Compound  Symmetry  expt.  Functional  Volume [A^3/atom]
potassium scandium molybdenum oxide K3ScMo3O12  Pca21  volume = 18.18 Å³/atom (diffraction)  r2SCAN  18.3